Simulation summary

BaIn2O4 (Fd-3m), at 4.5 GPa; hybrid DFT (HSE06); calculated band gap: 3.23 eV [measured: BaIn2O4 (monoclinic, P21/c) at ambient pressure: band gap 2.8 eV (powder, diffuse reflectance)]
Br₂ILi (P6₃/mmc, #194); SevenNet-l3i5 (machine-learned potential); volume: 30.8 Å³/atom
GeV₅ (Cmmm, #65); DFT-PBEsol; lowest optical phonon at the zone centre (negative if imaginary): 124.1 cm⁻¹; electron-phonon coupling constant λ: 0.502; electrons' mean free path at 300 K: 2.902 nm
AlBInSb₃ (Cm, #8); r2SCAN+SOC; density of states within about 0.4 eV of the Fermi level: 0.078 states/eV per atom
YAlO3 (P3m1), -2% biaxial strain in the (0001) plane; hybrid DFT (HSE06); calculated band gap: 4.58 eV
Al₄Co₅Mo₂Ni (I4/mmm, #139); DFT-PBEsol; density of states within about 0.4 eV of the Fermi level: 0.656 states/eV per atom; shear modulus (Hill average): 113.1 GPa; Young's modulus (Hill average): 289.2 GPa; highest zone-centre vibration of the computed cell: 412.6 cm⁻¹; energy of mixing from MoNi3Al2 and MoCo3Al2 in the P4/mmm structure: 3.091 meV/atom; Poisson's ratio (Hill average): 0.279
Al₂PtTi (P4/mmm, #123), using the TiNiAl₂ cell parameters; PBEsol+DMFT; largest lasting moment of a d shell in the paramagnet: 0.087 μB; largest instantaneous moment of a d shell: 1.625 μB; mass enhancement of the quasiparticles: 1.102
Ca₂I₆Pb (C2/m, #12); vdW-DF2; electron effective mass: 0.76 m_e
IrV₅ (Cmmm, #65); DFT-PBEsol (remark: without LO-TO splitting); highest zone-center phonon: 312 cm-1
In₂TaTi₃ (P4/mmm, #123); MACE-MPA-0 (machine-learned potential) (remark: without LO-TO splitting); highest zone-center phonon: 221 cm-1
PtS₆SnZr (P3m1, #156); rVV10; volume: 21.9 Å³/atom
S₂Se₃TeZn₆ (P1, #1); DFT-PBEsol; highest zone-centre vibration of the computed cell: 310.8 cm⁻¹; energy of mixing from Zn3SSe2 and Zn3STe2 in the Cc structure: 7.909 meV/atom; hole mass (harmonic mean over directions): 0.278 m_e
BaInNi (P-6m2, #187); PBEsol+DMFT; largest lasting moment of a d shell in the paramagnet: 0.091 μB; largest instantaneous moment of a d shell: 0.951 μB; mass enhancement of the quasiparticles: 1.215
GaBP2 (P3m1), +1% uniaxial strain along [1-100]; hybrid DFT (HSE06); calculated smallest direct gap: 1.731 eV
α-VIr (Cmmm), -0.5% uniaxial strain along [100]; hybrid DFT (HSE06); volume: 13.4 Å³/atom [measured: unstrained VIr (Cmmm): volume 13.67 Å³/atom (diffraction)]
ClF₄NO (I4cm, #108), P = 4.5 GPa; r2SCAN+D3(BJ) (remark: doubtful); lattice constant a: 5.932 Å; lattice constant c: 9.695 Å
HgSnF6 (R-3); PET-MAD-S 1.6 (machine-learned potential); volume: 15.2 Å³/atom
BLuRu₃ (Pm-3m, #221); mBEEF; formation energy: -0.33 eV/atom
BiGeIO₂ (I4mm, #107); hybrid DFT (HSE06); calculated smallest direct gap: 3.190 eV; median energy of the optical transitions: 6.218 eV
AlN₃SiZn (P2₁, #4); HSEsol; calculated band gap: 5.01 eV
CaNb2O6 (C2/m); r2SCANh; calculated band gap: 5.05 eV
AsBe₂Li₂P (P-6m2, #187); N12; hole mass (harmonic mean over directions): 0.373 m_e; shear modulus (Hill average): 45.90 GPa; Young's modulus (Hill average): 107.8 GPa; elastic constant C11: 221.2 GPa; elastic constant C12: 53.40 GPa
Al₂Ga₂InP₅ (R3m, #160); PET-OMat-S (machine-learned potential); volume: 21.9 Å³/atom
Mo2GeSi3 (Cm); DFT (r2SCAN); mean distance from the Mo site to its 10 nearest neighbours: 2.634 Å